According to PBE, ZrGeO4 in #65 (remark: without LO-TO splitting) has a highest phonon wavenumber at q = 0 (without LO–TO splitting) of 756 cm-1. In experiments on ZrGeO4 (I41/a), the highest zone-centre phonon is 802 cm⁻¹ (powder, Raman spectroscopy).
According to PBE, MoWO4 in #65 (+1.5% axial strain along [010] at fixed cross-section) has a lowest q = 0 optical phonon frequency ν_opt (minus sign if imaginary) of 155.0 cm-1.
According to PBE, GeSb2Te4 in #119 has a cell volume per atom of 32 A^3/atom.
According to PBE+U, Al2CrF9 in #164 has a cell volume per atom of 13 A^3/atom.
According to PBEsol, SnCSi2O8 in #44 (at a pressure of 5 GPa) has a hole effective mass (harmonic mean over directions) of 2.074 m0.
According to PBE+D3(BJ), Al2SbAs in #156 (in the Ga2SbAs lattice) has a lowest q = 0 optical phonon frequency ν_opt (minus sign if imaginary) of 51.66 cm-1.
At the PBE level, AgScF4 in #166 (remark: doubtful) shows a hole effective mass (harmonic mean over directions) of 5.136 m0.
At the MACE-MPA-0+D3(BJ) (machine-learned potential) level, AlIn2ScO6 in #187 shows a cell volume per atom of 12 A^3/atom.
At the PET-OMAD-S (machine-learned potential) level, TiGeSiO6 in P2 shows a cell volume per atom of 17 A^3/atom.
At the MACE-MPA-0 (machine-learned potential) level, TaAlO4 in #115 (at a pressure of 2.5 GPa) shows a cell volume per atom of 10 A^3/atom. Measurements on TaAlO4 (C2/m) at ambient pressure find a volume of 11.73 Å³/atom (diffraction).
According to PBE, SnZrCs4I12 in #166 (+0.75% biaxial strain parallel to (11-20)) has a strain energy per atom of 0.197 meV per atom and an average in-plane stress (tensile positive) of 0.098 GPa.
According to PET-OMat-S (machine-learned potential), Ru7W3Ti3 in #160 has a ΔH_f of 0.0 eV/atom.